C6H7NBrCl (Pca21): calculated and measured properties

Volume: expt.: 11.58 Å³/atom (200 K, diffraction) | calculated: r2SCAN+rVV10 11.15 Å³/atom